Computed values

r2SCAN+rVV10 run on tetragonal Zr2Al (space group I4/mcm) finished: atomic volume = 20.9 Å3/atom
BEEF-vdW run on scheelite scandium orthovanadate finished: atomic volume = 10.9 Å3/atom [experimental value: ScVO4 (I41/amd): volume 11.72 Å³/atom (diffraction)]
r2SCAN+D3(BJ) run on tetragonal silver aluminium telluride (AgAlTe2) (space group I-42d), biaxially strained by +0.8% in the (110) plane finished: atomic volume = 30.4 Å3/atom [experimental value: unstrained AgAlTe2 (I-42d): volume 29.31 Å³/atom (diffraction)]
r2SCAN+D3(BJ) run on LiSc2TaO6 (space group R3) finished: atomic volume = 11.4 Å3/atom